| crystal | symmetry | system | experiment | method | remark | result |
|---|---|---|---|---|---|---|
| NpIr2 | Fd-3m | - | band gap = 0 eV (a metal, no gap) | DFT-LDA | - | theoretical Eg 0.00 eV |
| CScMo | P3m1 | - | - | PET-OMat-S (machine-learned potential) | - | C11 254.3 GPa; C12 82.55 GPa; C13 54.93 GPa; C33 217.1 GPa; C44 -26.23 GPa |
| La2CoCuSi4 | Amm2 | - | - | MACE-MPA-0 (machine-learned potential) | - | atomic volume 18.4 Å^3/atom |
| CdGeCl6 | R-3 | - | - | HSE | - | theoretical Eg 2.93 eV |
| ordered In0.5Ga0.5TaO4 | Cm | - | - | r²SCAN | - | ΔEf -2.63 eV per atom |
| WPt5 | P4/mmm | - | - | r2SCAN+SOC | - | theoretical Eg 0.00 eV |
| C26H26S2 | P-1 | under 4 GPa pressure | - | SevenNet-0+D3(BJ) (machine-learned potential) | - | softest optical mode frequency at q = 0 (negative if unstable) 84.01 cm-1 |
| Pd3In2Sn3 | R-3m | under 5 GPa pressure | - | PBEsol+DMFT | - | maximum PM-phase persistent d-shell moment 0.014 μB; maximum instantaneous local moment of a d shell 0.658 μB; quasiparticle mass enhancement 1/Z 1.008 |
| NiCu5 | P-3m1 | - | - | GGA-PBEsol | - | DOS within ~0.2 eV of EF 0.453 states/eV per atom; DOS spin polarization near EF -7.57 %; highest spin magnetic moment among all atomic sites 0.193 μB |
| NaBaLaBr6 | P3 | (0001)-plane biaxial strain: -1% | - | M08-HX | - | theoretical Eg 7.29 eV |
| Rb2MgMnF6 | P4/mmm | - | - | r²SCAN | not the ground state | highest spin magnetic moment among all atomic sites 4.618 μB |
| ordered CuGa0.5In0.5O2 | P-3m1 | - | - | GGA-PBEsol | - | me* 0.46 m_0 |